* I2 Te2 Zr1, sheet, lattice fixed to that of ThTe2I2: HSE VBM depth below vacuum 5.8 eV
* AlInN2 [P4/nmm]: PET-OMAD-S (machine-learned potential) bulk elastic modulus 193 GPa
* VMoO5 [I4mm]: LDA density of states N(E) averaged over approximately E_F ± 0.2 eV 0.293 states/eV per atom
* cubic Ge1 Sc1 Tl1 [F-43m, cubic]: GGA-PBE (remark: without LO-TO splitting) ω_max(Γ) 154 cm-1
* trigonal Se2 V1 [P-3m1, trigonal], sheared by +6.75% between the [11-20] and [1-100] axes: PBE+D3(BJ) calculated band gap 0.0 eV
* Pt1 Te2, sheet, uniaxially strained by +1.5% along a shortest lattice vector: r²SCAN hole eff. mass (directional harmonic avg.) 0.463 mₑ, elastic strain energy 1.900 meV/atom, 2D uniaxial stress σ (positive in tension) 1.026 N/m
* cubic Cd1 O4 Sc2 [Fd-3m, cubic]: SevenNet-0+D3(BJ) (machine-learned potential) formation energy from the elements -2.9 eV atom⁻¹
* Pb2MgS2Se [P3m1]: PET-OMAD-S (machine-learned potential) lowest zone-centre optic mode frequency (negative when imaginary) 47.69 cm-1
* c-BN, under an applied pressure of 1.5 GPa: GFN1-xTB (tight binding) calculated smallest valence-to-conduction band gap at the same k-point 9.908 eV; vs lab value: BN (hexagonal (layered), P63/mmc): smallest direct gap = 6.42 eV (film, 300 K, photocurrent excitation spectroscopy)
* monoclinic Ge1 S2 Se2 Sn1 [Pm, monoclinic], uniaxially strained by +2.4% along [001]: LDA (remark: doubtful: the gap is so narrow that the bands may be crossed or inverted) calculated smallest valence-to-conduction band gap at the same k-point 0.286 eV
* Hg2PBr [R3m], +3% biaxial strain in the (0001) plane: TPSS density of states N(E) averaged over approximately E_F ± 0.2 eV 0.095 states/eV per atom
* Fe2CO [R-3m], spins ferromagnetic: r²SCAN calculated band gap 0.0 eV
* tetragonal Hf1 O4 Ti1 [P-4m2, tetragonal], under an applied pressure of 12 GPa: GGA-PBE calculated smallest valence-to-conduction band gap at the same k-point 2.453 eV
* tetragonal C1 Cd2 Na4 S2 [P4/mmm, tetragonal], lattice fixed to that of Na4Mg2CS2: GGA-PBEsol calculated band gap 0.0 eV
* tetragonal I2 Li1 Tl1 [P4/mmm, tetragonal]: LDA lowest zone-centre optic mode frequency (negative when imaginary) -83.75 cm-1
* Mo1 Se1 Ta1 Te3, sheet, uniaxial strain of +2% in the sheet plane, transverse to the shortest primitive vector: MS2 (remark: doubtful) work function Φ 5.1 eV
* tetragonal O4 Ti1 W1 [I-4m2, tetragonal], -1% (001) biaxial strain: PET-MAD-S 1.6 (machine-learned potential) elastic strain energy 4.485 meV/atom, avg. in-plane stress (+ = tension) -6.646 GPa
* cubic Cu2 Na1 [Fd-3m, cubic]: optB88-vdW Poisson's ratio (Hill) 0.270, longitudinal wave velocity of the polycrystalline aggregate 4.675 km s⁻¹, transverse acoustic velocity v_T in polycrystalline form 2.626 km s⁻¹, Debye temperature Θ_D from the average sound velocity 348.8 K
* cubic SrTiO3, uniaxially strained by +2% along [110]: PW91 hole eff. mass (directional harmonic avg.) 1.211 mₑ, elastic strain energy 3.831 meV/atom, uniaxial stress σ (positive in tension) 5.209 GPa
* rhombohedral Nb1 Si2 Ti1 [R-3m, rhombohedral]: LAK density of states N(E) averaged over approximately E_F ± 0.2 eV 0.572 states/eV per atom, mean Fermi velocity ⟨v_F⟩ 3.981 10⁵ m/s
* TaO2 [I41/amd]: SevenNet-l3i5 (machine-learned potential) cell volume per atom 12 Å^3/atom; vs lab value: TaO2 (I41/a): volume = 11.31 Å³/atom (diffraction)
* NiO [R-3m]: MACE-MPA-0 (machine-learned potential) arithmetic mean of the Voigt and Reuss shear moduli 116.8 GPa, VRH Young's modulus 293.2 GPa, Poisson's ratio (Hill) 0.255, longitudinal wave velocity of the polycrystalline aggregate 7.409 km s⁻¹, transverse acoustic velocity v_T in polycrystalline form 4.250 km s⁻¹, Debye temperature Θ_D from the average sound velocity 661.6 K; vs lab value: shear modulus = 89.5 GPa (trigonal, single crystal, 300 K, Hill average from single-crystal constants, ultrasonic pulse), Young's modulus = 231.9 GPa (single crystal, 298 K, Voigt-Reuss-Hill average of measured pseudocubic elastic constants), Poisson's ratio = 0.28 (single crystal, 298 K, Voigt-Reuss-Hill average of measured pseudocubic elastic constants), longitudinal speed of sound = 6.58 km/s (trigonal, single crystal, 296 K, Hill average from single-crystal constants, ultrasonic pulse), transverse speed of sound = 3.651 km/s (trigonal, single crystal, 296 K, Hill average from single-crystal constants, ultrasonic pulse), Debye temperature = 571.8 K (trigonal, single crystal, 300 K, from elastic constants, ultrasonic pulse)
* Pb2ZrTiO6 [Pmm2], -2% uniaxial strain along [001]: LDA (remark: doubtful) m_e* 0.48 mₑ
* cubic Mn1 Zn1 [Pm-3m, cubic]: optB86b-vdW density of states N(E) averaged over approximately E_F ± 0.2 eV 0.583 states/eV per atom, mean Fermi velocity ⟨v_F⟩ 2.955 10⁵ m/s, spin polarisation of the electronic states near the Fermi level -45.76 %, max. atomic spin moment m_s 2.792 Bohr magnetons; vs lab value: Mn0.50Zn0.50 (alloy, β1, CsCl type, Pm-3m): ordered moment = 3.4 μB (for Mn, canted, total Mn moment, neutron diffraction)
* Fe3Co2 [I4/mmm], +2.25% biaxial strain in the (001) plane: GGA-PBE (remark: doubtful) calculated band gap 0.0 eV
* rhombohedral B2 N1 P1 [R3m, rhombohedral], +0.8% (11-20) biaxial strain: GGA-PBEsol lowest zone-centre optic mode frequency (negative when imaginary) 290.8 cm-1
* monoclinic Hf1 O6 Sr2 Zr1 [P21/c, monoclinic]: GGA-PBEsol (remark: doubtful) hole eff. mass (directional harmonic avg.) 4.257 mₑ
* Au2InSb [P21/m]: MACE-MPA-0 (machine-learned potential) formation energy from the elements -0.1 eV atom⁻¹
* trigonal Hf1 Mo1 N4 W2 [P3m1, trigonal], sheared by +4.5% between the [1-100] and [11-20] axes: GGA-PBE density of states N(E) averaged over approximately E_F ± 0.2 eV 0.365 states/eV per atom, elastic strain energy 11.77 meV/atom, τ 7.857 GPa
* CoIrSi4 [P4/mmm]: optB88-vdW formation energy from the elements -0.4 eV atom⁻¹
* β-Mn2V2O7 [C2/m, monoclinic]: PBE+U max. atomic spin moment m_s 4.570 Bohr magnetons; vs lab value: Mn2V2O7 (alpha, triclinic, P-1): ordered moment = 5.19 μB (single crystal, for Mn, 4 K, single-crystal neutron diffraction refinement)
* orthorhombic Mo1 N2 Ru1 [Cmc21, orthorhombic], +2% (001) biaxial strain: GGA-PBE density of states N(E) averaged over approximately E_F ± 0.4 eV 0.662 states/eV per atom, elastic strain energy 6.320 meV/atom, avg. in-plane stress (+ = tension) 3.977 GPa